[PBE] Zr2SiN4 (space group Cc) (remark: doubtful): electron effective mass = 1.71 mₑ
[PET-OMat-S (machine-learned potential)] NbW6 (space group Fmmm) (remark: without LO-TO splitting): ω_max(Γ) = 224 cm⁻¹
[PBEsol] PtGe4Se2Te3 (space group Cm): average volume per atom = 22.6 Å3/atom
[MACE-MPA-0 (machine-learned potential)] EuSrSeTe (space group R3m) (remark: without LO-TO splitting): ω_max(Γ) = 133 cm⁻¹
[PBE] Pb6HgZnSe8 (space group P2/m), +2.4% biaxial strain in the (001) plane, other dimensions held: mean NN distance = 2.786 Å, shortest center-to-vertex distance in the Hg coordination polyhedron = 2.531 Å, longest Hg–neighbour distance in the first coordination sphere = 2.531 Å
[PET-OMat-S (machine-learned potential)] Ba3ZrTi2O9 (space group Cmm2), +1.6% biaxial strain in the (100) plane, other dimensions held: elastic strain energy = 6.395 meV/atom, half-trace of the in-plane stress tensor (compression negative) = 4.294 GPa
[LDA] arsenolamprite (As), +1.5% uniaxial strain along [001]: average volume per atom = 21.4 Å3/atom; vs experiment: unstrained As (Cmce): volume 22.43 Å³/atom (diffraction)
[r2SCAN] BaTaO3 (space group P4/mmm), at 4 GPa: electronic density of states near the Fermi level (within about 0.2 eV) = 0.235 states/eV per atom
[PBEsol] rhombohedral perovskite BiAlO3: average volume per atom = 11.0 Å3/atom
[rev-vdW-DF2] PbSnI4 (space group R-3m): G_VRH = 7.00 GPa, Hill Young's modulus EH = 17.98 GPa, elastic constant C11 = 25.88 GPa, elastic constant C12 = 9.67 GPa, elastic constant C13 = 9.00 GPa
[r²SCAN+D3(BJ)] ZnGeN2 (space group P-6m2) (remark: doubtful: it includes the strain energy of another functional's geometry): E_form = 0.61 eV per atom
[PBE] SrSnHfZrO6 (space group R3m): E_form = -2.89 eV per atom